MoTaSe4 (P-6m2, No. 187), S_Se center (next to 3 Mo), 1/16 substitution by PET-OMat-S (machine-learned potential) (remark: doubtful: it includes the strain energy of another functional's geometry) -> substitutional energy -0.21 eV
MoP (P-6m2), (11-20) surface, 4.9 Å film by PBE (remark: doubtful) -> D(E) averaged from about 0.2 eV below to about 0.2 eV above EF 0.388 states/eV per atom
Al3Cu4Ru3 (Pm, No. 6), Pd_Cu center (next to 2 Al, 5 Cu and 5 Ru), Pd doping level: 12.5% by r2SCAN -> unit-cell parameter a 4.807 Å, unit-cell edge length b 4.221 Å, c lattice constant 6.703 Å, doped-site bond distance d_avg, averaged over the 12 nearest neighbours 2.672 Å, relative variation of the volume per atom 1.757 %
TaNbW2O8 (Cmm2) by PET-OMAD-S (machine-learned potential) -> lowest ω_opt(Γ) (< 0 if imaginary) 127.4 cm⁻¹
Sn2CuAuNi4 (R-3m, No. 166), Au_Ni^0 center (next to 1 Au, 3 Cu, 6 Ni and 4 Sn), 32-atom host supercell by LDA -> D(E) averaged from about 0.4 eV below to about 0.4 eV above EF 0.491 states/eV per atom
HfSrSe6, free-standing 2D crystal by r2SCAN (remark: doubtful) -> D(E) averaged from about 0.4 eV below to about 0.4 eV above EF 0.315 states/eV per atom
GeSiCSn (P3m1, No. 156), V_Si^0 center (next to 1 C), vs. pure elements, 32 atoms/cell by LDA (remark: doubtful) -> formation enthalpy 2.85 eV
WC-type TaC (P-6m2), (11-20) surface, 6.1 Å film by PBE -> surface energy σ 2.49 J/m^2 [observed: TaC (phase not stated): mean surface energy = 1.29 J/m² (1373 K)]
Pd (Fm-3m), (111) surface, 13.7 Å film by PBEsol -> D(E) averaged from about 0.2 eV below to about 0.2 eV above EF 2.340 states/eV per atom
ordered Si0.5Ge2.5P4 (Pm, No. 6) by PBE -> atomic volume 23.8 Å³ per atom
ordered W0.25Mo0.75 (R-3m, No. 166) by PBEsol -> D(E) averaged from about 0.2 eV below to about 0.2 eV above EF 0.573 states/eV per atom, mean Fermi velocity ⟨vF⟩ 7.631 10⁵ m/s
ZrMoTeO8 (P3m1), sheet, 2 layers by rev-vdW-DF2 (remark: doubtful) -> electron affinity (EA) 6.06 eV
AlGa2P3 (P3m1, No. 156), Al_Ga^0 center (site 3 of 4), 48-atom host supercell by MS2 -> calculated maximum bandgap in the neighbourhood of the Fermi energy 1.879 eV, calculated electronic gap between occupied and empty levels 1.879 eV
GeAsSe, V_Ge^0 center (site 1 of 2) in a sheet, 24-atom host supercell by r2SCAN -> electron affinity (EA) 4.26 eV
GeS2 (Ibam, No. 72) by LDA (remark: doubtful: it includes the strain energy of another functional's geometry) -> formation energy per atom -0.35 eV/atom [observed: GeS2 (P21/c): formation enthalpy = -125 kJ/mol (at 298 K, by fluorine bomb calorimetry)]
NdCsTe2 (R-3m, No. 166), (11-20) surface plane, slab thickness = 4.6 Å by PBEsol (remark: not the ground state) -> D(E) averaged from about 0.2 eV below to about 0.2 eV above EF 1.810 states/eV per atom, spin polarization near EF 99.98 %, max. atomic spin moment ms 2.999 μB
Cd5ZnS2Se4 (R3, No. 146) by PBEsol -> formation energy per atom -0.60 eV/atom
Ge2SiN4 (P21/m), (010) surface, 6.0 Å film by PBEsol -> ionization potential (IP) 6.24 eV
AlRu (P213, No. 198), (001) surface plane, slab thickness = 7.1 Å by PBEsol -> D(E) averaged from about 0.2 eV below to about 0.2 eV above EF 0.878 states/eV per atom
ordered PbS0.5Se0.5 (R-3m, No. 166), (11-20) surface plane, slab thickness = 8.5 Å by LAK -> electron affinity (EA) 3.18 eV
Mn2Mg2N (P4/mmm, No. 123) by vdW-DF2 (remark: not the ground state) -> D(E) averaged from about 0.4 eV below to about 0.4 eV above EF 0.700 states/eV per atom, spin polarization near EF -28.27 %, max. atomic spin moment ms 3.683 μB
Se2S (C2, No. 5) by PBE+D3(BJ) -> ΔH_mix from the P3221 end members Se and S 22.28 meV/atom
AlInScYN4 (Pm, No. 6) by vdW-DF (remark: doubtful: it includes the strain energy of another functional's geometry) -> ΔH_mix relative to YSc2AlN4 (R3m) and YIn2AlN4 (R3m) 24.71 meV/atom
B2 AlNi, (110) surface plane, slab thickness = 16.2 Å by PBEsol -> D(E) averaged from about 0.2 eV below to about 0.2 eV above EF 0.448 states/eV per atom
matlockite-type SrFBr (P4/nmm), (100) surface, 4.2 Å film by PBE (remark: doubtful: it includes the strain energy of another functional's geometry) -> surface energy σ 0.22 J/m^2
In4AlGaN6 (Cm) by GFN1-xTB (tight binding) -> arithmetic mean of the Voigt and Reuss shear moduli 33.69 GPa, Young's modulus (Voigt–Reuss–Hill average) 89.08 GPa, Γ-point frequency of the computational cell's topmost phonon branch 484.2 cm⁻¹
rock salt TiN, (110) surface plane, slab thickness = 4.5 Å by PBEsol -> D(E) averaged from about 0.2 eV below to about 0.2 eV above EF 0.559 states/eV per atom
GeBi2Sb2Te7 (P3m1, No. 156), Sb_Te^0 center (site 5 of 7), vs. pure elements, 36 atoms/cell by rVV10 -> formation enthalpy 1.02 eV
beta-Sn3N4 (P63/m), neutral O interstitial, 28-atom cell, N-rich by PBE -> formation enthalpy 0.28 eV
Cd2MgO3 (P3m1, No. 156), (11-20) surface plane, slab thickness = 7.0 Å by HSE06 -> calculated bandgap 2.31 eV
CoMoB (P-62m, No. 189) by TPSS -> magnetic moment 0.10 Bohr magnetons per atom
Cu2ThSi2 (I4/mmm, No. 139) by LDA -> D(E) averaged from about 0.2 eV below to about 0.2 eV above EF 0.302 states/eV per atom